Calculated properties

orthorhombic Al₂SiO₅ (Cmcm, no. 63) was studied in r2SCAN meta-GGA (remark: doubtful: it includes the strain energy of another functional's geometry), where its ΔE relative to P1̄ equals 109.5 meV/atom. wurtzite boron arsenide (P6₃mc, no. 186) was studied in r2SCAN meta-GGA, where its volume per atom equals 13.7 Å^3/atom. Measurements on BAs (F-43m) find a volume of 13.63 Å³/atom (diffraction). A 2D sheet of TaSnS₂Se₂ (ε_biax = -1.6% in plane) was studied in DFT-LDA, where its mean nearest-neighbour distance equals 2.497 Å, its thickness t measured between outermost atomic centres equals 3.170 Å, its shortest center-to-vertex distance in the S coordination polyhedron equals 2.432 Å and its longest S–X distance (X = first-shell neighbor) equals 2.625 Å. Within AM05, orthorhombic Zr₂TiVSi₄ (Pmm2, no. 25) is found to have a formation energy per atom of -0.61 eV/atom. monoclinic Hf₂ZrS₆ (C2/m, no. 12) (under biaxial strain of -4.5% in the (001) plane) was studied in PET-OMat-S+D3(BJ) (machine-learned potential), where its strain energy equals 32.52 meV/atom and its average in-plane stress (tensile positive) equals -5.642 GPa. Within DFT (PBE), hexagonal manganese arsenide (P6₃/mmc, no. 194) (from an initial WZ structure) (remark: not the ground state) is found to have a DOS within ~0.2 eV of EF of 0.958 states/eV per atom, a spin polarization around the Fermi energy of -21.01 % and a largest single-site spin moment (m_max) of 3.104 μB. As measured, it has an ordered moment of 3.3 μB (for Mn, 4 K, neutron diffraction). Within DFT-LDA, tetragonal Zr₂Ir (I4/mcm, no. 140) (under biaxial strain of +1% in the (001) plane) is found to have a volume per atom of 19.4 Å^3/atom. Within DFT (PBEsol), orthorhombic RhCu (Pmma, no. 51) (uniaxial strain ε = -2.4% along [010]) is found to have a DOS within ~0.2 eV of EF of 1.352 states/eV per atom, an avg. Fermi velocity vF of 2.506 10⁵ m/s, a spin polarization around the Fermi energy of -5.68 % and a largest single-site spin moment (m_max) of 0.548 μB.